Calculated properties

Crystal  Symmetry  Case  Method  Average volume per atom [Å³ per atom]  experiment
hexagonal W2P3  P-6m2, #187  -  LAK  15.9  -
TiPdS2  R-3m  -  DFT-PBEsol  17.2  -
rhombohedral Lu2SbTe  R3m, #160  -  PET-MAD-S 1.6 (machine-learned potential)  27.7  -
HfTiNb8  Cmmm  -  SOGGA  17.6  -
hexagonal Pd5Mg  P-62m, #189  -  DFT-PBEsol  14.8  -
MnAlF5  Immm  +2.4% biaxial strain in the (100) plane  DFT-PBEsol  12.6  unstrained MnAlF5 (Cmcm): volume 12.03 Å³/atom (diffraction)
tetragonal Sr3Ga2O6  I4/mmm, #139  -  DFT (LDA)  13.0  -
MgMnC2O6  R-3  -1.5% biaxial strain in the (10-10) plane  PET-OMat-S (machine-learned potential)  10.0  -
tetragonal Sc4AuAg3  P4/mmm, #123  -  DFT-r2SCAN  19.8  -
trigonal VTi2SiC4  P3m1, #156  -  PET-OMat-S (machine-learned potential)  12.1  -
scheelite LuNbO4  I41/a  -  DFT-r2SCAN  11.9  -
MgAgCu2  P4/mmm  -  DFT-PBEsol  14.2  -